Calculated properties

SnGeTi4O12 (C2) by DFT (PBEsol) => atomic volume 17.7 Å³ per atom
CdSnCl4 (C2/m) by rev-vdW-DF2 => formation enthalpy -1.17 eV per atom
Ga2AlAsSb2 (P3m1) by MACE-MPA-0 (machine-learned potential) => incompressibility 53 GPa
Pb2SSe (R-3m) by AM05 => calculated minimum direct energy gap 0.411 eV [experiment: PbS0.5Se0.5 (alloy, Fm-3m): band gap = 0.33 eV (300 K)]
Mg2ZnO3 (P-3m1), uniaxial [0001] strain of +3%, laterally clamped by revPBE+D3(BJ) => calculated VBM–CBM gap 2.98 eV
Zn3SO2 (Cmc2_1), +1.5% biaxial strain parallel to (001), zero out-of-plane strain by HSE06@PBE => calculated minimum direct energy gap 2.549 eV
K5AgS3 (P-62m), -3% biaxial strain in the (0001) plane by DFT (PBEsol) => frequency of the lowest Γ-point optical mode (negative values denote imaginary frequencies) -47.83 cm^-1
zinc-blende GaN (F-43m), on the lattice of AlN by PBE0 => calculated minimum direct energy gap 4.151 eV [experiment: unstrained GaN (F-43m): band gap = 3.28 eV]